formula & symmetry & case & experiment & theory & remark & result \\
\hline
rutile VO2 & - & phosphorus on the oxygen site (P_O), 1/16 substitution & - & HSE06 & doubtful: the cell isn't fully relaxed & substitution energy 4.31 eV \\
CoAlCl6 & - & germanium on the cobalt site (GeCo) in a sheet, 1/4 substitution & - & PBEsol & doubtful & ionization energy 5.97 eV \\
rhombohedral CoRhF6 & R-3 & - & - & r2SCAN+rVV10 & - & largest spin moment on one atom 2.995 μB \\
orthorhombic Mg3NiO4 & Cmmm & - & - & HSE06 & - & calculated band gap 4.95 eV \\
(1 0 1) tetragonal CaAu4Ag2 surface & I4/mmm & film 4.3 angstroms in thickness & - & r2SCAN+SOC & - & density of states within about 0.2 eV of the Fermi level 0.359 states/eV per atom \\
(0 1 0) brookite TiO2 surface & Pbca & film 13.8 angstroms in thickness & TiO2 (brookite, Pbca): mean surface energy = 1 J/m² (calorimetry) & PBEsol & - & surface energy 1.02 J/m² \\
NbPtGe & Pnma & (001) surface, 11.2 Å film & - & r²SCAN & - & surface energy 1.86 J/m² \\
orthorhombic EuI2 & Pbca & - & EuI2 (Pnma): volume = 41.82 Å³/atom (293 K, diffraction) & PET-OMat-S+D3(BJ) (machine-learned potential) & - & volume 38.8 Å³ per atom \\
triclinic Ta5Pd & P-1 & - & - & SevenNet-0 (machine-learned potential) & - & bulk modulus 200 GPa \\
rhombohedral Hf2PdNiSi2 & R3m & - & - & HSE06 & - & lattice constant a 4.171 Å; lattice constant c 20.45 Å; density 9.348 g/cm³; mean distance to the nearest neighbour 2.516 Å; mean distance from Pd to its 8 nearest neighbours 2.589 Å \\
(1 0 0) tetragonal LaCoGeN surface & P4/nmm & film 7.6 angstroms in thickness & - & PBEsol & - & density of states within about 0.2 eV of the Fermi level 0.508 states/eV per atom \\
tetragonal CeTiGe & P4/nmm & - & - & r²SCAN & doubtful: it includes the strain energy of another functional's geometry & formation energy -0.66 eV per atom \\